{"compound": "Bi1 Hf1 Mg2 O6", "space_group": "R3", "system": "+1.2% biaxial strain in the (0001) plane", "method": "DFT (r2SCAN)", "cell volume per atom [Å³ per atom]": 12}
{"compound": "Ge1 O12 Se4 Ti1", "space_group": "P-1", "method": "sX-LDA", "calculated lowest direct band-gap energy E_dir [eV]": 4.477}
{"compound": "Li2HfF6", "space_group": "P-31m", "system": "at 3 GPa", "method": "DFT (r2SCAN)", "remark": "without LO-TO splitting", "highest optical phonon frequency at Γ [1/cm]": 606}
{"compound": "Ga1 Hg2 Rb1 Te4", "space_group": "I222", "method": "vdW-DF-cx", "CBM effective mass [m0]": 0.21}
{"compound": "Al3 Ni1 Pt1 Rh1", "space_group": "P4mm", "method": "r2SCAN+SOC", "cell volume per atom [Å³ per atom]": 13}
{"compound": "Ag4 Cs6 K1 P4 Rb1", "space_group": "Cm", "method": "DFT (r2SCAN)", "hole effective mass (harmonic mean over directions) [m0]": 1.433}
{"compound": "Au2 Lu1", "space_group": "P6/mmm", "method": "hybrid DFT (HSE06)", "lowest zone-center optical phonon frequency (negative if imaginary) [1/cm]": 49.53}
{"compound": "Lu5 Ti1 Zn6", "space_group": "Immm", "method": "MACE-MPA-0 (machine-learned potential)", "GH [GPa]": 32.00, "polycrystalline Young's modulus (Hill) [GPa]": 82.06, "isotropic Poisson ratio (VRH)": 0.282, "longitudinal wave speed cL in a polycrystal [km/s]": 3.423, "transverse elastic wave velocity in the polycrystal [km/s]": 1.886, "θD^el [K]": 229.7}
{"compound": "Ga1 Ir1 Li1 Ni1", "space_group": "F-43m", "method": "PET-OMat-S (machine-learned potential)", "ΔHf [eV per atom]": -0.4}
{"compound": "NaZnCdInS4", "space_group": "P1", "system": "P1 order with 60% unlike pairs", "method": "MACE-MPA-0 (machine-learned potential)", "remark": "doubtful: this method may have relaxed the cell to another structure than the given one", "cell volume per atom [Å³ per atom]": 26}
{"compound": "Cr1 Cs1 Te2", "space_group": "R3m", "system": "at 2 GPa", "method": "DFT (PBEsol)", "net magnetization [μB per atom]": 0.8}
{"compound": "C₂₄H₁₆F₄I₂N₂", "space_group": "P-1", "system": "+2.4% uniaxial strain along [010], other dimensions held", "method": "HSE06+D3(BJ)", "calculated lowest direct band-gap energy E_dir [eV]": 4.296, "hole effective mass (harmonic mean over directions) [m0]": 3.273}
{"compound": "Nb1 Se1 Ta1", "space_group": "Imma", "method": "r2SCAN+D3(BJ)+SOC", "density of states N(E) averaged over approximately EF ± 0.4 eV [states/eV per atom]": 0.536}
{"compound": "Sc2Pt3Pd3", "space_group": "Pmmm", "method": "WC", "density of states N(E) averaged over approximately EF ± 0.2 eV [states/eV per atom]": 0.817}
{"compound": "Ag2 Al1 Ti3", "space_group": "P4/mmm", "method": "DFT (PBEsol)", "lowest zone-center optical phonon frequency (negative if imaginary) [1/cm]": 82.58}
{"compound": "Bi2GeO5", "space_group": "Cmc21", "observed": "Bi2GeO5 (orthorhombic, Cmc21): optical gap = 3.35 eV (powder, nanostructure, from absorption edge near 370 nm, nanosheet microflowers, UV-vis diffuse reflectance)", "method": "hybrid DFT (HSE06)", "calculated band gap [eV]": 3.7}
{"compound": "Tl2S", "space_group": "P-3m1", "observed": "volume = 28.71 Å³/atom (diffraction)", "method": "DFT-LDA", "remark": "doubtful: it relaxed to a cell whose proportions differ from the given one's by over 8%", "cell volume per atom [Å³ per atom]": 28}
{"compound": "Er6In2N", "space_group": "Fm-3m", "system": "on the lattice of La6In2N", "method": "v2-sregTM", "spin polarisation near the Fermi level [%]": -79.52, "highest spin magnetic moment among all atomic sites [μ_B]": 2.607}
{"compound": "HfTaGe", "space_group": "P4/nmm", "method": "PET-OMat-S (machine-learned potential)", "lowest zone-center optical phonon frequency (negative if imaginary) [1/cm]": 87.39}
{"compound": "Hg6 Mg2 Sr1", "space_group": "Immm", "system": "+3.6% biaxial strain in the (001) plane", "method": "PET-OMAD-S (machine-learned potential)", "remark": "doubtful: it relaxed to a cell whose proportions differ from the given one's by over 8%", "energy relative to the unstrained structure [meV/atom]": 8.226, "mean biaxial stress (tension positive) [GPa]": 1.381}
{"compound": "As2 Sb2 Ti1 Zr3", "space_group": "P-3m1", "system": "P3m1 order with 5% unlike pairs", "method": "MS0", "remark": "doubtful: it includes the strain energy of another functional's geometry", "ΔHf [eV per atom]": -1.0}
{"compound": "Hg2 Po1 Te1", "space_group": "P4/mmm", "system": "+3% uniaxial strain along [110]", "method": "HSE12", "remark": "without LO-TO splitting", "highest optical phonon frequency at Γ [1/cm]": 105}
{"compound": "SnHg4Se2Te3", "space_group": "R3m", "method": "DFT-LDA", "remark": "doubtful", "density of states N(E) averaged over approximately EF ± 0.2 eV [states/eV per atom]": 0.254}
{"compound": "In1 Sb1 Te2", "space_group": "P4/mmm", "method": "DFT (r2SCAN)", "cell volume per atom [Å³ per atom]": 31}